Calculated properties

Formula; Space group; System; expt.; Method; Remark; Result
Au; Fm-3m; +1.5% biaxial strain in the (111) plane; -; r²SCAN; -; "in-plane ρλ product 8.589 10⁻¹⁶ Ω m²; ρ0λ along c 8.465 10⁻¹⁶ Ω m²"
NbNi₈V₃; No. 71; -; -; r²SCAN; -; longest Nb–neighbour distance in the first coordination sphere 2.595 Å
Br₃FrMn; No. 194; -; -; optB86b-vdW+U; not the ground state; magnetic moment 1.00 μB/atom
BaCl₃S₃Sr₂Tl₃; No. 8; -; -; PET-OMAD-S (machine-learned potential); -; volume per atom 30.9 Å³/atom
ZnInGa3; Cm; -; -; OFR2; -; mean density of states in a window of roughly ±0.2 eV centred on EF 0.352 states/eV per atom
Mg₃SeTe₃Zn; No. 25; -; -; r²SCAN+D4; -; "⟨ε∞⟩ 5.407; directionally averaged long-wavelength refractive index 2.325"
CuInMn₂S₄; No. 121; on the lattice of CuMn2InSe4; -; B3LYP; -; magnetic moment 0.00 μB/atom
MgZn4SeTe4; Imm2; -; -; MACE-MPA-0 (machine-learned potential); -; minimum optical phonon frequency ω_min at the Γ point (imaginary modes negative) 37.32 cm-1
CrSi₂ (chromium disilicide); No. 123; -; CrSi2 (P6222): shear modulus = 153.3 GPa (single crystal), Young's modulus = 354.6 GPa; PET-OMat-S (machine-learned potential); not the ground state; "Hill-averaged shear modulus GH 53.75 GPa; E_VRH 143.1 GPa; elastic modulus C11 147.0 GPa; elastic modulus C12 129.5 GPa; elastic modulus C13 111.1 GPa; elastic modulus C33 335.9 GPa"
BaKO₆Ta₂; No. 225; -; -; PBEsol; -; "mean density of states in a window of roughly ±0.2 eV centred on EF 0.162 states/eV per atom; Hill-averaged shear modulus GH 115.2 GPa; E_VRH 290.1 GPa; elastic modulus C11 412.4 GPa; elastic modulus C12 94.83 GPa; elastic modulus C44 92.73 GPa"
TiRu2MoN4; P3m1; -; -; HSE06; -; E_f -0.10 eV per atom
InAs; Pa-3; -; InAs (F-43m): volume = 27.79 Å³/atom (diffraction); r²SCAN; -; volume per atom 26.1 Å³/atom
CaCr₄MnSe₈; No. 216; +0.5% uniaxial strain along [111]; -; PET-OMat-S (machine-learned potential); without LO-TO splitting; highest-frequency Γ mode without LO–TO splitting 270 cm-1
HfV₄W; No. 216; on the lattice of TiV4W; -; r²SCAN; -; minimum optical phonon frequency ω_min at the Γ point (imaginary modes negative) 160.5 cm-1
Ca8N2P2TeSe; Amm2; -; -; r²SCAN; -; minimum optical phonon frequency ω_min at the Γ point (imaginary modes negative) -28.28 cm-1
As₄B₃Sb; No. 115; -; -; r²SCAN; -; volume per atom 17.3 Å³/atom